crystal & space group & theory & result & measured \\
\hline
HfAg & P4/nmm & revPBE & unit-cell edge length a 3.464 Å; unit-cell edge length c 6.716 Å & - \\
RhGa3 & P42/mnm & rVV10 & unit-cell edge length a 6.612 Å; unit-cell edge length c 6.774 Å & a = 6.481, c = 6.527 Å (powder XRD) \\
rock salt europium monoselenide & - & vdW-DF2 & unit-cell edge length a 6.293 Å & a = 6.191 Å (298 K) \\
B2 YAu & Pm-3m & revPBE+D3 & unit-cell edge length a 3.543 Å & a = 3.559 Å (CsCl type, 298 K) \\